Calculated properties

nickel lead oxide Ni2Pb3O8 in C2 | r2SCAN meta-GGA | magnetization M: 0.00 Bohr magnetons per atom
MnCoNiAl intermetallic in P4mm | RPBE | magnetization M: 1.15 Bohr magnetons per atom [measured: MnCoNiAl (alloy, Pm-3m): saturation moment per atom 1.175 μB (5 K, magnetisation isotherm to 50 kOe)]
Li4MnCo3O8 in R-3m | r2SCAN meta-GGA (remark: doubtful: the run may have ended in a false, metastable or unconverged electronic or spin state) | magnetization M: 0.87 Bohr magnetons per atom
dineodymium triselenide (Nd2Se3) in P-3m1 | DFT (PBEsol) | magnetization M: 1.20 Bohr magnetons per atom
Co2Ti2SiGe in P-6m2, on the lattice of Co2Ni2SiGe | DFT (PBE) | magnetization M: 0.37 Bohr magnetons per atom
lanthanum iron scandium oxide La2FeScO6 in P4/mmm, under 20 GPa | AM05 | magnetization M: 0.23 Bohr magnetons per atom
yttrium mercury chromium oxide YHgCr3O8 in P6_3mc | PBE+U | magnetization M: 0.54 Bohr magnetons per atom
Fe5Co3 in Im-3m | DFT-LDA | magnetization M: 2.23 Bohr magnetons per atom
silver nickel fluoride AgNi3F7 in Imma | PBE+U | magnetization M: 0.00 Bohr magnetons per atom
Li2Cr3TeO8 in R-3m, +2.25% biaxial strain parallel to (10-10), zero out-of-plane strain | mBJ | magnetization M: 0.57 Bohr magnetons per atom
sodium bismuth ruthenium oxide NaBiRu2O6 in P4mm | DFT (PBE) (remark: doubtful) | magnetization M: 0.05 Bohr magnetons per atom
CoNi2Cu intermetallic in C2/m, +2% biaxial strain parallel to (001) | DFT-LDA | magnetization M: 0.68 Bohr magnetons per atom
MoVTe2Se2 in P3m1, +1.5% biaxial strain parallel to (0001) | DFT-LDA | magnetization M: 0.11 Bohr magnetons per atom
barium strontium ruthenium oxide BaSrRu2O6 in Fm-3m, -1.5% biaxial strain parallel to (111) | DFT (PBEsol) | magnetization M: 0.29 Bohr magnetons per atom
manganese cobalt iron germanide Mn2CoFeGe2 in P-6m2 | DFT (PBEsol) | magnetization M: 0.92 Bohr magnetons per atom
CrVSe2Te2 in P-6m2, +1.5% biaxial strain parallel to (0001) | DFT (PBE) | magnetization M: 0.49 Bohr magnetons per atom
Fe2Co3PtNi6 intermetallic in Pm, +1% biaxial strain parallel to (010) | optB88-vdW | magnetization M: 1.18 Bohr magnetons per atom
CoCr2O4 in F-43m | DFT (PBEsol) | magnetization M: 0.84 Bohr magnetons per atom [measured: CoCr2O4 (spinel, Fd-3m): saturation moment per atom 0.0257 μB (4 K)]
L12 FePd3 in Pm-3m | r2SCAN meta-GGA | magnetization M: 1.11 Bohr magnetons per atom [measured: saturation moment per atom 1.1 μB (Cu3Au type, atomically ordered, low temperature)]
CoAg intermetallic in Amm2 | DFT-LDA | magnetization M: 0.85 Bohr magnetons per atom
AgFeNiAl intermetallic in F-43m, using the RuFeNiAl cell parameters | DFT-LDA | magnetization M: 0.71 Bohr magnetons per atom
hafnium vanadium oxide HfVO4 in R-3m, using the HfSnO4 cell parameters | DFT (PBEsol) | magnetization M: 0.17 Bohr magnetons per atom
GeMn2O4 in Fd-3m | HSE06 hybrid DFT (remark: not the ground state) | magnetization M: 1.43 Bohr magnetons per atom
Ti4Cr4CN7 in Amm2 | BLYP (remark: doubtful) | magnetization M: 0.57 Bohr magnetons per atom
Ti2CoCu intermetallic in P4/mmm | optB86b-vdW | magnetization M: 0.00 Bohr magnetons per atom
Li3Co2VO6 in C2/m, -3% uniaxial strain along [010] | DFT (PBEsol) | magnetization M: 0.17 Bohr magnetons per atom
Fe3Co intermetallic in Cmmm, ε_[010] = -1.5%, uniaxial | DFT-LDA | magnetization M: 2.26 Bohr magnetons per atom [measured: unstrained Fe3Co (phase not stated): saturation moment per atom 2.5 μB (approximate peak value of Fe-Co alloys near this composition)]
MnFe3Pt2Pd2 in Pmmm | DFT-LDA | magnetization M: 1.46 Bohr magnetons per atom
iron diiodide (FeI2) in P-3m1 | r2SCAN+rVV10 | magnetization M: 0.00 Bohr magnetons per atom
MnFeCo4Ni2 intermetallic in P3m1, +1% biaxial strain parallel to (0001) | WC | magnetization M: 1.09 Bohr magnetons per atom
V2SSe3 in P3m1 | DFT (PBE) | magnetization M: 0.28 Bohr magnetons per atom
iron digermanide (FeGe2) in Fmmm, +1.5% shear, axes [100] and [001] | DFT (PBE) | magnetization M: 0.00 Bohr magnetons per atom